DFT results

| formula | space group | functional | remark | heat of formation [eV per atom] | measured |
|---|---|---|---|---|---|
| trigonal HfTi2N3 | P-3m1, no. 164 | PW91 | doubtful: it includes the strain energy of another functional's geometry | -1.8 | - |
| trigonal SrTiO3 | P3m1, no. 156 | DFT-PBE | - | -2.7 | SrTiO3 (perovskite, Pm-3m): formation enthalpy -1653 kJ/mol (galvanic cell measurements) |
| monoclinic BiSbSeTe2 | Cm, no. 8 | PBE+D3(BJ) | - | -0.2 | - |
| orthorhombic CdTiO2Cl2 | Pmm2, no. 25 | vdW-DF-cx | - | -2.1 | - |